Simulation summary

When CdTe (space group P6422) is calculated with DFT-LDA (remark: without LO-TO splitting), the ω_max(Γ) is 177 cm^-1. When CdTe (F-43m) is measured, the highest zone-centre phonon is 141 cm⁻¹ (Raman scattering).